Formula & Space group & Method & Remark & Theoretical bandgap [eV] & experiment \\
\hline
Cs2TaNiSe4 & C2/c, no. 15 & HSE06 & - & 2.44 & - \\
RbPu(SO4)2 & P2/c, no. 13 & HSE06 & - & 3.67 & - \\
LaAu2Ga & P63/mmc, no. 194 & r²SCAN & - & 0.00 & - \\
NaCe3GeS7 & P63 & HSE06 & - & 2.89 & - \\
LaIClF & R3m, no. 160 & HSE06 & - & 4.12 & - \\
Ba2PbO3 & P-1, no. 2 & HSE06 & - & 3.64 & - \\
Mn4AsP3 & Pmm2 & r²SCAN & - & 0.00 & - \\
CsRbCd2F6 & P4/mmm & HSE06 & - & 5.33 & - \\
TaTcIrAl & F-43m, no. 216 & HSE06 & - & 0.31 & - \\
YBi2SbO8 & Cmmm, no. 65 & HSE06 & - & 0.00 & - \\
RbNaTe & P4/nmm, no. 129 & HSE06 & - & 2.82 & - \\
CoCrO4 (cobalt chromate) & Cmcm, no. 63 & HSE06 & - & 2.61 & - \\
K2DySbTe4 & P2/m & HSE06 & 4f levels left out & 1.74 & - \\
Tl3InU2Se6 & C2/m & HSE06 & - & 0.00 & - \\
K2HgNpS4 & P2/m, no. 10 & HSE06 & - & 1.60 & - \\
Zr2PtAu3 & P4mm, no. 99 & r²SCAN & - & 0.00 & - \\
ScPdSb & P63mc, no. 186 & HSE06 & - & 0.00 & ScPdSb (F-43m): band gap 0.23 eV \\
NiAuF & Pmn21 & HSE06 & - & 0.00 & - \\
Pd13Pt3 & Amm2, no. 38 & HSE06 & - & 0.00 & - \\
Co2Mn3Ti(PO4)6 & P1 & HSE06 & - & 2.15 & - \\
Ba2Pd4AuBi3 & P-4m2, no. 115 & r²SCAN+rVV10 & - & 0.00 & - \\
Na2Bi(CO3)(PO4) & P21/m & HSE06 & - & 5.04 & - \\
ordered Cs0.5Li0.5EuO2 & Cmcm, no. 63 & HSE06 & - & 2.94 & - \\
Ca2ZnSb2 & Ibam, no. 72 & HSE06 & - & 0.06 & - \\
ordered RhGe0.25Si0.75 & Pm, no. 6 & r²SCAN & - & 0.00 & - \\
Na4CeDy3S8 & R-3m & HSE06 & 4f levels left out & 2.77 & - \\
Mg2GaVO6 & R3, no. 146 & r²SCAN & - & 2.49 & - \\
Y10Sn4C3 & I4/mmm & r²SCAN & - & 0.00 & - \\
Tl2PaBr4F2 & C2/m, no. 12 & HSE06 & - & 2.87 & - \\
Lu2CuO4 & I4/mmm, no. 139 & HSE06 & - & 2.66 & - \\
RbPbBr3 (rubidium lead bromide) & Pnma, no. 62 & HSE06 & - & 3.60 & - \\
SrLa4Bi5 & Immm, no. 71 & r²SCAN+rVV10 & - & 0.00 & - \\